Hf2Zr5C3N4 in Cm, neutral C-on-N antisite (site 3 of 4), 42-atom cell
functional: PBEsol
density of states within about 0.4 eV of the Fermi energy: 0.228 states/eV per atom

Ca6AgGa5 in Cmmm, (010) surface, 15.3 Å film
functional: PBEsol
remark: doubtful: the cells may differ in a second way, such as a distortion that only some of them made, so their differences needn't come from the stated change
work function Φ: 3.20 eV

Cu$_4$Ti$_3$ in I4/mmm, #139, Sc substitutional on Ti (Sc$_\text{Ti}$) (10-fold site), 1 in 15
functional: r2SCAN
energy of substitution: -0.15 eV

MgC$_2$ in P4$_2$/mnm, #136, (110) facet, 11.1 Å film
functional: HISS
CBM depth below vacuum: 3.32 eV

CdC2O4 in P21/c, Si substituting for C, 1 in 8
functional: MACE-MPA-0 (machine-learned potential)
energy of substitution: -1.19 eV

FeTi$_4$ in I4/m, #87, (100) facet, 14.1 Å film
functional: vdW-DF-cx
remark: doubtful: it includes the strain energy of another functional's geometry
surface energy: 2.52 J/m2

Au$_4$SrBa in P6/mmm, #191
functional: PET-OMat-S (machine-learned potential)
elastic tensor component C$_{44}$: 17.27 GPa
isotropic Poisson ratio (VRH): 0.362
aggregate compressional wave velocity V$_P$: 2.522 km/s
aggregate shear-wave velocity V$_S$: 1.174 km/s
Debye temperature (elastic): 129.9 K

Pt$_7$Mg in Fm$\bar{3}$m, #225, Cu substitutional on Pt (Cu$_\text{Pt}$) (next to 12 Pt), 1 in 28
functional: HSE06
density of states within about 0.4 eV of the Fermi energy: 0.765 states/eV per atom

HgMg2CdTe4 in Cm
functional: HLE16
CBM effective mass: 0.15 m_e

AlRbS$_2$ in Ama2, #40, (110) facet, 10.5 Å film
functional: PBEsol
CBM depth below vacuum: 2.86 eV

HfTiAsP in P-3m1
functional: r2SCAN
incompressibility: 138 GPa

rhombohedral TaBiBa$_2$O$_6$, Zn substitutional on Ta (Zn$_\text{Ta}$), 1 in 4
functional: HSE06
remark: doubtful
net magnetic moment of the simulation cell (spin only): 0.250 Bohr magnetons
max. atomic spin moment m$_s$: 0.019 Bohr magnetons

RbFeO6I in P312, neutral Ar interstitial, 27-atom cell
functional: PBE0-1/3
calculated width of the largest electronic gap close to E$_F$: 4.878 eV
calculated gap between the highest occupied and lowest unoccupied levels: 4.878 eV
net magnetic moment of the simulation cell (spin only): 6 Bohr magnetons
max. atomic spin moment m$_s$: 1.939 Bohr magnetons

K2HfH6 in P-62m
functional: DD-PBE0
calculated width of the largest electronic gap close to E$_F$: 5.859 eV
calculated gap between the highest occupied and lowest unoccupied levels: 5.859 eV

Sn$_3$IrCa in I4mm, #107
functional: LDA
density of states within about 0.2 eV of the Fermi energy: 0.374 states/eV per atom

ZnCrSF$_5$ in P1, #1
functional: DD-r2SCANH
calculated width of the largest electronic gap close to E$_F$: 4.131 eV
calculated gap between the highest occupied and lowest unoccupied levels: 4.131 eV
max. atomic spin moment m$_s$: 2.598 Bohr magnetons

LaPtAlSi2 in I4mm, (100) surface, 8.7 Å film
functional: rev-vdW-DF2
density of states within about 0.2 eV of the Fermi energy: 0.406 states/eV per atom

IrFeB in Fdd2, #43
functional: HSE06
density of states within about 0.4 eV of the Fermi energy: 0.247 states/eV per atom
spin polarization P close to the Fermi level: -43.92 %
max. atomic spin moment m$_s$: 3.208 Bohr magnetons

Li$_2$TeS$_3$ in P2$_1$/c, #14
functional: HSE06
calculated E$_g$^dir: 1.288 eV
expt.: band gap 1.95 eV (powder, diffuse reflectance)

KHO in P21/c
functional: HSE06
calculated band-gap energy: 5.44 eV

AgNO$_3$ in P2$_1$2$_1$2, #18, (001) facet, 10.2 Å film
functional: HSEsol
CBM depth below vacuum: 3.74 eV

Cu$_2$AgI$_4$ in I$\bar{4}$, #82, Br substitutional on I (Br$_\text{I}$), 1 in 20
functional: HSE06
density of states within about 0.4 eV of the Fermi energy: 0.640 states/eV per atom

Rh$_4$TiMg$_3$ in R$\bar{3}$m, #166, (10$\bar{1}$0) facet, 5.0 Å film
functional: r2SCAN
surface energy: 2.06 J/m2

TaCuRb$_2$Se$_4$ in Fddd, #70, (010) facet, 13.8 Å film
functional: HSE06
calculated band-gap energy: 2.41 eV